Calculated properties

EuPo (space group Fm-3m) was studied in r²SCAN+rVV10, where its formation enthalpy equals -1.68 eV/atom.
Within G₀W₀@r²SCAN, trigonal Ag$_2$TiBr$_6$ (space group P-31m) (start: r²SCAN) is found to have a smallest vertical quasi-particle gap at the G₀W₀ level with an r²SCAN reference of 1.87 eV and a direct QP gap minus fundamental QP gap (G_0W_0 from r2SCAN) of 0.14 eV.
SmSI (space group Pmmn) was studied in GGA-PBE, where its formation enthalpy equals -1.82 eV/atom.
Within r²SCAN, tetragonal NbMnAs (space group P4/nmm) is found to have a maximum local magnetic moment of 2.45 μB, a net magnetization of 0.58 T, a magnitude of the spin polarization at the Fermi level of 1 % and a ferromagnetic stabilization energy relative to the lowest competing magnetic order of 4.7 meV per magnetic atom.
Within AFQMC on cohesion (with the RPA's size correction), cubic RbF (space group Pm-3m) is found to have a cohesive energy from auxiliary-field quantum Monte Carlo of 3.69 eV/atom and a relative correlation contribution to the cohesive energy of 34 %. Experiment gives RbF (Fm-3m) a cohesive energy of 717 kJ/mol (heats of formation).
Within BEEF-vdW, cubic Mn$_2$MoAl (space group Fm-3m) is found to have a volume of 12.8 Å3/atom.
Within r²SCAN, orthorhombic CaFe$_2$N$_3$ (space group Cmc2$_1$) is found to have a maximum local magnetic moment of 2.83 μB, a net magnetization of 0.00 T, a magnitude of the spin polarization at the Fermi level of 0.0 % and a ferromagnetic stabilization energy relative to the lowest competing magnetic order of -329 meV per magnetic atom.
Within r²SCAN+U fit to orders, Monte Carlo, rhombohedral ZnNi$_2$Co$_2$O$_5$ (space group R-3m) is found to have a Néel temperature from energy mapping of 261 K.
Within r²SCAN+rVV10, rhombohedral Cs$_2$ClF (space group R-3m) is found to have a volume of 32.8 Å3/atom.
Within r²SCAN, cubic GdAu$_4$Sn (space group F-43m) is found to have a computed VBM–CBM gap of 0.00 eV.
LuPt2O4 (space group I41/a) was studied in r²SCAN, where its ρ equals 12.76 g/cc, its energy relative to the most stable decomposition products equals 29 meV per atom, its crystal binding energy relative to isolated atoms equals 5.66 eV/atom and its electronic DOS g(E$_F$) equals 0.23 per eV per atom.
ZnMn2O4 (space group I41/amd) was studied in r²SCAN, where its maximum local magnetic moment equals 3.23 μB, its net magnetization equals 0.00 T and its ferromagnetic stabilization energy relative to the lowest competing magnetic order equals -68 meV per magnetic atom.
Within r²SCAN, TiYB₄ (space group #55) is found to have a formation enthalpy of -0.76 eV/atom.
KCo2Ga4 (space group I4/mmm) was studied in r²SCAN, where its B$_0$ equals 50 GPa.
cubic K$_3$Pt$_4$Sn$_4$ (space group I-43m) was studied in GGA-PBE, where its ρ equals 7.86 g/cc, its energy relative to the most stable decomposition products equals -30 meV per atom, its crystal binding energy relative to isolated atoms equals 3.85 eV/atom and its electronic DOS g(E$_F$) equals 0.30 per eV per atom.
Within r²SCAN+rVV10, tetragonal CsSrAs (space group P4/nmm) is found to have a volume of 40.5 Å3/atom.
Within r²SCAN+rVV10, NaCl-type TlI is found to have a volume of 42.0 Å3/atom. In the lab, TlI (Pm-3m) shows a volume of 36.99 Å³/atom (diffraction).
Within HSE, tetragonal AgMn$_2$FeS$_4$ (space group I-42m) is found to have a computed VBM–CBM gap of 1.84 eV.
K3Au2O4 (space group Cmcm) was studied in r²SCAN, where its maximum local magnetic moment equals 0.42 μB, its net magnetization equals 0.00 T and its ferromagnetic stabilization energy relative to the lowest competing magnetic order equals -20 meV per magnetic atom.
tetragonal KCrCoP$_2$ (space group I-4m2) was studied in r²SCAN, where its ρ equals 3.68 g/cc, its energy relative to the most stable decomposition products equals 26 meV per atom, its crystal binding energy relative to isolated atoms equals 3.71 eV/atom and its electronic DOS g(E$_F$) equals 0.33 per eV per atom.
Within r²SCAN+rVV10, monoclinic RbTaOF$_4$ (space group C2/m) is found to have a B$_0$ of 44 GPa.
Within r²SCAN, rhombohedral U$_2$PS (space group R-3m) is found to have an energy released on reaction with ice of 2.87 eV per molecule.
monoclinic V$_3$As$_4$O$_{15}$ (space group Cm) was studied in r²SCAN+U, where its formation enthalpy equals -1.77 eV/atom.
monoclinic Pr$_2$Hf$_4$O$_{11}$ (space group C2) was studied in GGA-PBE, where its ρ equals 8.80 g/cc and its energy relative to the most stable decomposition products equals 96 meV per atom.